Simulation summary

SiSrZn (I4₁md, #109) by HSE06 (remark: doubtful: it includes the strain energy of another functional's geometry) => formation energy per atom -0.4 eV per atom
copper indium diselenide (P3m1, #156) by PET-OMat-S (machine-learned potential) => elastic stiffness constant C44 12.95 GPa, Voigt-Reuss-Hill Poisson ratio ν_VRH 0.337, speed of sound (longitudinal, polycrystalline) 3.681 km/s, transverse sound velocity v_t of the polycrystalline aggregate 1.827 km/s, θ_D from the mean sound velocity 207.7 K [experiment: CuInSe2 (I-42d): Poisson's ratio 0.35 (polycrystal, 295 K, from pulse-echo speeds of sound), transverse speed of sound 1.982 km/s (polycrystal, 295 K, ultrasonic pulse-echo); CuInSe2 (chalcopyrite, I-42d): Debye temperature 218 K; CuInSe2 (diamond-like, I-42d): longitudinal speed of sound 3.77 km/s (literature experiment)]